Calculated properties

[PBEsol] B2 NiTi (Pm-3m): heat of formation = -0.36 eV atom⁻¹ [expt.: formation enthalpy -15.9 kcal/mol, or -0.345 eV/atom (CsCl type, 298 K)]
[LDA] L12 TaRh₃: cell volume per atom = 14.0 Å³ per atom [expt.: volume 14.38 Å³/atom (diffraction)]